TbCo₂Ge₂ (I4/mmm, No. 139) | r²SCAN | average volume per atom 15.8 Å³ per atom [measured: volume = 15.99 Å³/atom (diffraction)]
Ba₂InHfO₆ (Fm3̄m, No. 225) | r²SCAN | bare intraband plasma frequency ħω_p 2.13 eV | first (lowest) plasmon energy 1.43 eV | width of the transparent window on the high-energy side of the plasmon 4.73 eV | solar-weighted absorptance of an optically thick sample 76 % | visible light transmittance of a 10 nm film 96 % | absorptive part ε2 of the interband dielectric function averaged from 800 to 2500 nm 1.7